Calculated properties

When GeSSe (space group P2/m) is calculated with PBE+D3(BJ), the G_VRH is 23.14 GPa and the isotropic Young's modulus in the Voigt–Reuss–Hill (VRH) scheme is 58.03 GPa.
When IrO2 (space group Pa-3) is calculated with DFT-PBEsol, the G_VRH is 153.8 GPa, the isotropic Young's modulus in the Voigt–Reuss–Hill (VRH) scheme is 399.1 GPa, the elastic constant C11 is 499.6 GPa, the elastic constant C12 is 241.6 GPa, the elastic constant C44 is 173.0 GPa and the Poisson's ratio (Voigt–Reuss–Hill average) is 0.297.
When InGa2P3 (space group I-4m2) is calculated with SevenNet-0 (machine-learned potential), the G_VRH is 28.55 GPa, the isotropic Young's modulus in the Voigt–Reuss–Hill (VRH) scheme is 75.25 GPa, the elastic constant C11 is 109.2 GPa, the elastic constant C12 is 41.90 GPa, the elastic constant C13 is 53.16 GPa and the elastic constant C33 is 106.2 GPa.
We ran GFN1-xTB (tight binding) on c-BP and found that its G_VRH is 135.0 GPa, its isotropic Young's modulus in the Voigt–Reuss–Hill (VRH) scheme is 317.3 GPa, its total-energy difference E − E_P63/mmc is -515.6 meV per atom, its Poisson's ratio (Voigt–Reuss–Hill average) is 0.175 and its Vickers hardness (empirical model) is 20.38 GPa. Experiment gives it a shear modulus of 136 GPa, a Young's modulus of 362 GPa (polycrystal, nanoindentation), a Poisson's ratio of 0.19 and a Vickers hardness of 3500 kgf/mm² (microhardness).
We ran PET-OMAD-S (machine-learned potential) on TiTaMo2 (space group Pmmm) and found that its G_VRH is 45.16 GPa, its isotropic Young's modulus in the Voigt–Reuss–Hill (VRH) scheme is 125.6 GPa, its Poisson's ratio (Voigt–Reuss–Hill average) is 0.391, its longitudinal sound velocity vl (polycrystalline) is 4.779 km s⁻¹, its transverse sound velocity vt of the polycrystalline aggregate is 2.024 km s⁻¹ and its ΘD (elastic) is 271.2 K.
When Y2Sc5AlN8 (space group P4/mmm) is calculated with PET-MAD-S 1.6 (machine-learned potential), the G_VRH is 144.2 GPa, the isotropic Young's modulus in the Voigt–Reuss–Hill (VRH) scheme is 342.0 GPa, the elastic constant C11 is 354.5 GPa, the elastic constant C12 is 79.54 GPa, the elastic constant C13 is 91.04 GPa and the elastic constant C33 is 402.6 GPa.
When Mo7Ag (space group C2/m) is calculated with EAM (force field), the G_VRH is 107.9 GPa and the isotropic Young's modulus in the Voigt–Reuss–Hill (VRH) scheme is 277.1 GPa.
We ran DFT-PBE on Sr2ScNbO6 (space group P4/mmm) and found that its G_VRH is 84.72 GPa, its isotropic Young's modulus in the Voigt–Reuss–Hill (VRH) scheme is 213.5 GPa, its elastic constant C11 is 308.8 GPa, its elastic constant C12 is 77.67 GPa and its elastic constant C13 is 72.29 GPa.
We ran MACE-MPA-0+D3(BJ) (machine-learned potential) on BaSrBi4O12 (space group P2/m) and found that its G_VRH is 27.46 GPa, its isotropic Young's modulus in the Voigt–Reuss–Hill (VRH) scheme is 72.12 GPa, its Poisson's ratio (Voigt–Reuss–Hill average) is 0.313, its longitudinal sound velocity vl (polycrystalline) is 3.873 km s⁻¹, its transverse sound velocity vt of the polycrystalline aggregate is 2.020 km s⁻¹ and its ΘD (elastic) is 260.8 K.
We ran SevenNet-l3i5 (machine-learned potential) on Pb2SnTiO6 (space group P4/mmm) and found that its G_VRH is 78.86 GPa, its isotropic Young's modulus in the Voigt–Reuss–Hill (VRH) scheme is 201.9 GPa, its elastic constant C11 is 261.6 GPa, its elastic constant C12 is 93.13 GPa, its elastic constant C13 is 98.62 GPa and its elastic constant C33 is 274.6 GPa.
We ran GFN1-xTB (tight binding) on Si-XII and found that its G_VRH is 43.87 GPa, its isotropic Young's modulus in the Voigt–Reuss–Hill (VRH) scheme is 109.4 GPa, its energy relative to the diamond cubic phase is 177.8 meV per atom, its Poisson's ratio (Voigt–Reuss–Hill average) is 0.247, its Vickers hardness (empirical model) is 6.624 GPa and its longitudinal sound velocity vl (polycrystalline) is 7.466 km s⁻¹. As measured, Si (Fd-3m) has a shear modulus of 66.5 GPa, a Poisson's ratio of 0.23 (substrate), a Vickers hardness of 12 GPa and a longitudinal speed of sound of 8.99 km/s (single crystal). As measured, Si (phase not stated) has a Young's modulus of 160 GPa (membrane material).
We ran MACE-MPA-0 (machine-learned potential) on Mo2Ti2CN (space group Pm) and found that its G_VRH is 85.30 GPa, its isotropic Young's modulus in the Voigt–Reuss–Hill (VRH) scheme is 226.8 GPa, its Poisson's ratio (Voigt–Reuss–Hill average) is 0.330, its longitudinal sound velocity vl (polycrystalline) is 6.888 km s⁻¹, its transverse sound velocity vt of the polycrystalline aggregate is 3.474 km s⁻¹ and its ΘD (elastic) is 502.6 K.
We ran SCAN on zinc-blende ZnSe (space group F-43m) and found that its G_VRH is 30.26 GPa, its isotropic Young's modulus in the Voigt–Reuss–Hill (VRH) scheme is 78.99 GPa, its elastic constant C11 is 96.59 GPa, its elastic constant C12 is 53.20 GPa and its elastic constant C44 is 37.81 GPa. In the lab, ZnSe (F-43m) shows a shear modulus of 29.1 GPa, a Young's modulus of 70 GPa, a C11 of 81 GPa (cubic ZnS structure), a C12 of 50.6 GPa (zinc blende) and a C44 of 39.84 GPa (cubic, single crystal, 300 K, ultrasonic).
We ran DFT (r2SCAN) on wurtzite InP and found that its G_VRH is 34.30 GPa, its isotropic Young's modulus in the Voigt–Reuss–Hill (VRH) scheme is 88.11 GPa, its elastic constant C11 is 117.8 GPa, its elastic constant C12 is 48.95 GPa and its elastic constant C13 is 35.98 GPa. In experiments on InP (F-43m), the shear modulus is 34.3 GPa (isotropic average of measured elastic constants) and the Young's modulus is 86 GPa.
We ran PBE+D3(BJ) on HfSe2 (space group Pa-3) and found that its G_VRH is 32.43 GPa, its ΔE vs. 1T structure is 292.7 meV per atom, its Poisson's ratio (Voigt–Reuss–Hill average) is 0.343, its longitudinal sound velocity vl (polycrystalline) is 4.114 km s⁻¹, its transverse sound velocity vt of the polycrystalline aggregate is 2.013 km s⁻¹ and its ΘD (elastic) is 235.8 K.
We ran PET-MAD-S 1.6 (machine-learned potential) on Hf2MoN3 (space group P-3m1) and found that its G_VRH is 95.84 GPa, its isotropic Young's modulus in the Voigt–Reuss–Hill (VRH) scheme is 254.2 GPa, its elastic constant C11 is 361.2 GPa, its elastic constant C12 is 196.8 GPa, its elastic constant C13 is 171.9 GPa and its elastic constant C33 is 386.1 GPa.
We ran DFT-PBEsol on ordered Ta0.5Nb0.5Bi (space group Imm2) (remark: doubtful) and found that its G_VRH is 45.28 GPa, its isotropic Young's modulus in the Voigt–Reuss–Hill (VRH) scheme is 121.2 GPa, its Poisson's ratio (Voigt–Reuss–Hill average) is 0.338, its longitudinal sound velocity vl (polycrystalline) is 3.799 km s⁻¹, its transverse sound velocity vt of the polycrystalline aggregate is 1.877 km s⁻¹ and its ΘD (elastic) is 222.7 K.
When Hf4VC5 (space group R-3m) is calculated with PET-OMAD-S (machine-learned potential), the G_VRH is 176.6 GPa, the isotropic Young's modulus in the Voigt–Reuss–Hill (VRH) scheme is 426.7 GPa, the elastic constant C11 is 472.8 GPa, the elastic constant C12 is 124.8 GPa, the elastic constant C13 is 136.8 GPa and the elastic constant C33 is 450.0 GPa.
When Hf2ZrSi3O12 (space group P1) is calculated with SevenNet-l3i5+D3(BJ) (machine-learned potential), the G_VRH is 14.59 GPa, the isotropic Young's modulus in the Voigt–Reuss–Hill (VRH) scheme is 38.81 GPa, the Poisson's ratio (Voigt–Reuss–Hill average) is 0.330, the longitudinal sound velocity vl (polycrystalline) is 3.784 km s⁻¹, the transverse sound velocity vt of the polycrystalline aggregate is 1.907 km s⁻¹ and the ΘD (elastic) is 249.3 K.
We ran AM05 on rutile SnO2 (space group P42/mnm) and found that its G_VRH is 82.14 GPa, its isotropic Young's modulus in the Voigt–Reuss–Hill (VRH) scheme is 213.8 GPa, its elastic constant C11 is 211.2 GPa, its elastic constant C12 is 153.7 GPa and its elastic constant C13 is 134.8 GPa. Measurements on SnO2 (P42/mnm) find a shear modulus of 101.8 GPa (rutile), a Young's modulus of 230 GPa (typical, dense ceramic), a C11 of 261.7 GPa (cassiterite (rutile structure), 298 K), a C12 of 177.2 GPa (cassiterite (rutile structure), 298 K) and a C13 of 155.5 GPa (cassiterite (rutile structure), 298 K).
We ran Stillinger-Weber (force field) on HgZn2SeTe2 (space group I-4m2) and found that its G_VRH is 20.65 GPa, its isotropic Young's modulus in the Voigt–Reuss–Hill (VRH) scheme is 55.19 GPa, its elastic constant C11 is 76.33 GPa, its elastic constant C12 is 39.39 GPa, its elastic constant C13 is 48.35 GPa and its elastic constant C33 is 82.57 GPa.
We ran PET-OMat-S (machine-learned potential) on Al2NP (space group Pmn21) and found that its G_VRH is 61.59 GPa and its isotropic Young's modulus in the Voigt–Reuss–Hill (VRH) scheme is 155.8 GPa.
We ran SevenNet-l3i5 (machine-learned potential) on Ti2TaN3 (space group Immm) and found that its G_VRH is 104.5 GPa and its isotropic Young's modulus in the Voigt–Reuss–Hill (VRH) scheme is 280.6 GPa.
We ran SevenNet-0 (machine-learned potential) on Cu2FeSn (space group Amm2) and found that its G_VRH is 34.05 GPa and its isotropic Young's modulus in the Voigt–Reuss–Hill (VRH) scheme is 93.34 GPa.
We ran PET-OMAD-S (machine-learned potential) on Mg2CdSbCl3 (space group P4/mmm) (on the lattice of Mg2CdAsCl3) and found that its G_VRH is 32.99 GPa, its isotropic Young's modulus in the Voigt–Reuss–Hill (VRH) scheme is 86.19 GPa, its elastic constant C11 is 138.8 GPa, its elastic constant C12 is 26.12 GPa, its elastic constant C13 is 43.57 GPa and its elastic constant C33 is 171.4 GPa.
We ran PET-OMat-S (machine-learned potential) on Sc3CoB2C2 (space group Imm2) and found that its G_VRH is 86.11 GPa and its isotropic Young's modulus in the Voigt–Reuss–Hill (VRH) scheme is 217.8 GPa.
We ran DFT-PBEsol on ordered LiCl0.5Br0.5 (space group R-3m) and found that its G_VRH is 22.67 GPa, its isotropic Young's modulus in the Voigt–Reuss–Hill (VRH) scheme is 54.78 GPa, its elastic constant C11 is 61.20 GPa, its elastic constant C12 is 16.53 GPa and its elastic constant C13 is 16.92 GPa.
When Zn2Ga2O5 (space group P63/mmc) is calculated with SevenNet-l3i5 (machine-learned potential), the G_VRH is 45.82 GPa, the isotropic Young's modulus in the Voigt–Reuss–Hill (VRH) scheme is 125.5 GPa, the elastic constant C11 is 222.4 GPa, the elastic constant C12 is 157.2 GPa, the elastic constant C13 is 102.1 GPa and the elastic constant C33 is 281.0 GPa.
We ran DFT-PBE on PbTiO2S (space group P4/mmm) and found that its G_VRH is 64.49 GPa, its isotropic Young's modulus in the Voigt–Reuss–Hill (VRH) scheme is 163.4 GPa, its elastic constant C11 is 266.8 GPa, its elastic constant C12 is 138.0 GPa and its elastic constant C13 is 38.41 GPa.
When KScSTe (space group R3m) is calculated with PET-OMat-S (machine-learned potential), the G_VRH is 23.39 GPa, the isotropic Young's modulus in the Voigt–Reuss–Hill (VRH) scheme is 58.17 GPa, the elastic constant C11 is 72.39 GPa, the elastic constant C12 is 21.23 GPa, the elastic constant C13 is 21.56 GPa and the elastic constant C33 is 67.03 GPa.
We ran SevenNet-l3i5 (machine-learned potential) on Sc2GaAlO6 (space group R3) and found that its G_VRH is 80.06 GPa, its isotropic Young's modulus in the Voigt–Reuss–Hill (VRH) scheme is 208.6 GPa, its elastic constant C11 is 325.8 GPa, its elastic constant C12 is 159.9 GPa, its elastic constant C13 is 102.1 GPa and its elastic constant C33 is 242.7 GPa.
We ran PET-OMat-S (machine-learned potential) on Ge7C (space group P3m1) and found that its G_VRH is 43.48 GPa, its isotropic Young's modulus in the Voigt–Reuss–Hill (VRH) scheme is 107.0 GPa, its elastic constant C11 is 120.8 GPa, its elastic constant C12 is 44.80 GPa, its elastic constant C13 is 25.11 GPa and its elastic constant C33 is 164.1 GPa.